First-principles data

Within GGA-PBEsol, Br3 Hg1 Rb1 (Pm-3m) is found to have an average volume per atom of 33.7 A^3/atom.
As measured, MgTi2O5 (Cmcm) has a volume of 11.37 Å³/atom (diffraction). pseudobrookite-type MgTi2O5 was studied in rigid-ion Morse (force field), where its average volume per atom equals 11.7 A^3/atom.
Within r²SCAN, Li1 O2 Sc1 (P41212) is found to have an elastic constant C13 of 57.49 GPa, an elastic constant C33 of 126.4 GPa, an elastic constant C44 of 31.68 GPa and an isotropic Poisson ratio (VRH) of 0.366.
Within GGA-PBE, AgPNCl (R3m) is found to have a DOS within ~0.2 eV of E_F of 0.349 states/eV per atom and an avg. Fermi velocity v_F of 3.881 10⁵ m/s.
Within GGA-PBEsol, Cl1 F2 K1 (R-3m) is found to have a VRH shear modulus G of 6.98 GPa, an E_VRH of 19.02 GPa, an elastic constant C11 of 25.45 GPa, an elastic constant C12 of 18.95 GPa and an elastic constant C13 of 18.82 GPa.
Ge3Si5 (Pm) (-2.4% uniaxial strain along [100], other dimensions held) was studied in Tersoff (force field), where its strain energy E_s equals 6.499 meV/atom and its axial stress under uniaxial loading (tensile positive) equals -4.147 GPa.
SnSiC2 (P-4m2) was studied in vdW-DF-cx, where its average volume per atom equals 13.2 A^3/atom.
NaLiNb2O6 (R3) (+2.4% biaxial strain in the (0001) plane) was studied in PET-MAD-S 1.6 (machine-learned potential), where its average volume per atom equals 11.8 A^3/atom.
ordered In0.75Ga0.25 (Cmmm) (at 2 GPa) was studied in GGA-PBEsol, where its lattice constant a equals 4.492 Å, its b equals 4.852 Å, its c-axis length equals 8.363 Å, its density equals 7.547 g/cm³, its mean nearest-neighbour distance equals 3.011 Å and its shortest In–neighbor distance in the first coordination shell equals 2.950 Å.
Within GGA-PBE, ordered Hf0.5Zr0.25Ti0.25O2 (C222) (+1.5% biaxial strain in the (001) plane) is found to have an effective mass of electrons of 0.93 m_e.
Within GGA-PBEsol, 2H-Si0.5Ge0.5 is found to have a bulk modulus B of 82 GPa.
ordered PbS0.5Se0.5 (P4/mmm) was studied in GGA-PBEsol, where its bulk modulus B equals 56 GPa.
Within PBE+U, Al2 As2 Fe2 O9 (Pbam) is found to have a lattice constant a of 7.996 Å, a b of 8.258 Å and a c-axis length of 5.815 Å.
Within LDA, In2 N5 Sc2 Y1 (P1) (remark: doubtful: it includes the strain energy of another functional's geometry) is found to have a formation energy per atom of -1.31 eV/atom.
Within Stillinger-Weber (force field), ordered Cd0.5Hg0.5Te (P-4m2) (+1% uniaxial strain along [100]) (remark: without LO-TO splitting) is found to have a top zone-centre optical mode of 193 cm^-1.
Experimentally, unstrained MoP2 (orthorhombic Cmc21) has a band gap of 0 eV (metallic, no gap). Within GGA-PBEsol, MoP2 (C2/m) (-2% uniaxial strain along [010]) is found to have a computed bandgap energy of 0.00 eV.
Na2TaNbO6 (P4/mmm) was studied in GGA-PBEsol, where its VRH shear modulus G equals 112.5 GPa, its E_VRH equals 284.4 GPa, its elastic constant C11 equals 455.8 GPa, its elastic constant C12 equals 73.52 GPa and its elastic constant C13 equals 73.47 GPa.
Within PBE+D3(BJ), Mo1 Re1 S8 Sn2 (P3m1) is found to have an average volume per atom of 19.6 A^3/atom.
ordered K0.5Na0.5Pt2Se1.5S1.5 (Cm) (+1.6% biaxial strain in the (001) plane, other dimensions held) was studied in HSE06@PBE, where its computed minimum direct band gap equals 1.672 eV.
Ga2AlN3 (P3m1) (P3m1 order with 33% unlike pairs) was studied in GGA-PBE (remark: doubtful: it includes the strain energy of another functional's geometry), where its formation energy per atom equals -0.76 eV/atom.
Within PET-OMat-S (machine-learned potential), InAlN2 (P4/mmm) is found to have a bulk modulus B of 187 GPa.
C1 Hf2 N6 Zr5 (Cm) (+1.2% biaxial strain in the (001) plane) was studied in GGA-PBEsol, where its average volume per atom equals 12.0 A^3/atom.
Within GGA-PBE, Cl1 F2 V1 (P4/mmm) (+1.5% biaxial strain in the (110) plane, other dimensions held) is found to have a mean nearest-neighbour distance of 2.076 Å, a shortest Cl–neighbor distance in the first coordination shell of 2.424 Å and a d_max from Cl to its first coordination shell of 2.424 Å.
Br1 F1 Rb2 (P4/mbm) (+1% uniaxial strain along [100]) was studied in GGA-PBE, where its effective mass of electrons equals 0.42 m_e.